{"compound": "Sr2Pd2Ag", "space_group": "Immm", "method": "HSE", "B_0 [GPa]": 52}
{"compound": "CaMg7O8", "space_group": "P3m1, no. 156", "method": "r2SCAN+D3(BJ)", "remark": "without LO-TO splitting", "highest Γ-point phonon frequency [1/cm]": 604}
{"compound": "NaLiTe", "space_group": "F-43m, no. 216", "method": "HSE06+BSE", "RI at 589 nm (incl. excitons)": 2.604}
{"compound": "Ti2W", "space_group": "C2/m, no. 12", "method": "EAM (force field)", "remark": "without LO-TO splitting", "highest Γ-point phonon frequency [1/cm]": 317}
{"compound": "MnSnF6", "space_group": "Fm-3m, no. 225", "method": "WC", "remark": "not the ground state", "maximum local spin moment [μ_B]": 4.437}
{"compound": "BeAlSiP3", "space_group": "Cc", "method": "r²SCAN", "reciprocal of the direction-averaged inverse hole effective mass [mₑ]": 0.448, "largest normal-mode wavenumber at the simulation cell's Brillouin-zone center [1/cm]": 568.2}
{"compound": "RbMgP", "space_group": "P4/nmm, no. 129", "method": "CAM-B3LYP", "calculated lowest direct bandgap [eV]": 4.977}
{"compound": "SnGe8Si3", "space_group": "P3m1, no. 156", "method": "optB88-vdW", "lowest zone-center optical phonon frequency (negative if imaginary) [1/cm]": 38.72}
{"compound": "Mn4Al4Si3Ge", "space_group": "I4mm, no. 107", "method": "r²SCAN", "heat of formation [eV/atom]": -0.27}
{"compound": "CuPtAg4", "space_group": "C2/m, no. 12", "method": "HSE", "B_0 [GPa]": 114}
{"compound": "CdHgZn2Se4", "space_group": "I-4, no. 82", "method": "GAM", "heat of formation [eV/atom]": -0.42}
{"compound": "Rh2CuAl9", "space_group": "P-3m1, no. 164", "method": "GGA-PBEsol", "average volume per atom [Å3/atom]": 14.4}
{"compound": "AlN", "space_group": "F-43m", "system": "+1.5% biaxial strain in the (001) plane", "method": "r²SCAN", "E_strained − E_unstrained [meV per atom]": 3.985, "⟨σ_∥⟩ (tension positive) [GPa]": 4.229}
{"compound": "NaCa2CsCl6", "space_group": "R3, no. 146", "method": "DD-RSH-CAM", "calculated lowest direct bandgap [eV]": 8.714}
{"compound": "RhPt2Sn", "space_group": "P4/mmm, no. 123", "system": "+2.4% uniaxial strain along [110], other dimensions held", "method": "optB88-vdW", "density of electronic states g(E) within roughly 0.2 eV on either side of the Fermi level [states/eV per atom]": 0.687, "average electron speed at the Fermi level [10⁵ m/s]": 2.810}
{"compound": "CsRbCa2Bi2", "space_group": "P4mm, no. 99", "method": "MACE-MPA-0 (machine-learned potential)", "remark": "without LO-TO splitting", "highest Γ-point phonon frequency [1/cm]": 159}
{"compound": "In3GaPAs3", "space_group": "Amm2, no. 38", "method": "SOGGA11", "remark": "without LO-TO splitting", "highest Γ-point phonon frequency [1/cm]": 290}
{"compound": "ordered Sn0.25Si0.75", "space_group": "P3m1, no. 156", "system": "+1.5% biaxial strain in the (0001) plane", "method": "HSE", "calculated energy gap [eV]": 0.50}
{"compound": "TiNb2Mo", "space_group": "Fm-3m, no. 225", "method": "r²SCAN", "density of electronic states g(E) within roughly 0.2 eV on either side of the Fermi level [states/eV per atom]": 1.454, "average electron speed at the Fermi level [10⁵ m/s]": 4.525, "shear modulus (VRH average) [GPa]": 39.61, "Young's modulus (Voigt–Reuss–Hill average) [GPa]": 110.7, "elastic stiffness constant C11 [GPa]": 260.2, "elastic stiffness constant C12 [GPa]": 140.8}
{"compound": "InGa3Te3S", "space_group": "P3m1, no. 156", "method": "PBEsol+D3(BJ)", "reciprocal of the direction-averaged inverse hole effective mass [mₑ]": 0.187}
{"compound": "Cs2GaF5", "space_group": "P4/mmm, no. 123", "method": "HISS", "calculated energy gap [eV]": 8.70}
{"compound": "LiHgBiF6", "space_group": "P3", "system": "+0.5% uniaxial strain along [0001]", "method": "PET-OMat-S (machine-learned potential)", "average volume per atom [Å3/atom]": 13.0}
{"compound": "Zn4IrCu", "space_group": "I4/mmm, no. 139", "method": "PET-OMat-S (machine-learned potential)", "lowest zone-center optical phonon frequency (negative if imaginary) [1/cm]": 57.05}
{"compound": "Cs2LiAlCl6", "space_group": "Fm-3m, no. 225", "method": "HSE", "mass density [g/cm3]": 3.259, "nearest-neighbor distance averaged over all atoms [Å]": 2.636, "unit cell dimension a [Å]": 10.15, "average of the 6 shortest interatomic distances from the Al site [Å]": 2.351}
{"compound": "TiAuIn", "space_group": "F-43m, no. 216", "system": "+2% biaxial strain in the (001) plane", "method": "PET-OMAD-S+D3(BJ) (machine-learned potential)", "E_strained − E_unstrained [meV per atom]": 8.242, "⟨σ_∥⟩ (tension positive) [GPa]": 3.321}
{"compound": "BaFeRhP2", "space_group": "I-4m2", "method": "PBEsol+DMFT", "largest persistent d-electron local moment in the paramagnet [μ_B]": 0.194, "maximum instantaneous local moment of a d shell [μ_B]": 1.753, "quasi-particle mass in units of the bare band mass": 1.216}
{"compound": "TiRhSi", "space_group": "P6_3/mmc, no. 194", "method": "PET-OMAD-S (machine-learned potential)", "average volume per atom [Å3/atom]": 13.7}
{"compound": "In4BAs2PSb2", "space_group": "Cm, no. 8", "method": "GGA-PBEsol", "average volume per atom [Å3/atom]": 26.4}
{"compound": "antiperovskite Sr3NSb", "space_group": "Pm-3m, no. 221", "system": "-2% biaxial strain in the (001) plane", "measured": "unstrained Sr3NSb (Pm-3m): band gap 1.15 eV (powder, diffuse reflectance)", "method": "r²SCAN", "calculated energy gap [eV]": 0.36}
{"compound": "ordered ZnS0.6Se0.4", "space_group": "R-3m, no. 166", "method": "HSE", "heat of formation [eV/atom]": -0.60}
{"compound": "BaZnOS", "space_group": "Cmcm, no. 63", "measured": "optical gap 3.9 eV (give or take 0.3, at an unstated temperature, by diffuse-reflectance spectroscopy)", "method": "HSE", "calculated energy gap [eV]": 3.44}
{"compound": "ordered SrSe0.25Te0.75", "space_group": "Cmmm, no. 65", "method": "GGA-PBEsol", "calculated lowest direct bandgap [eV]": 1.573}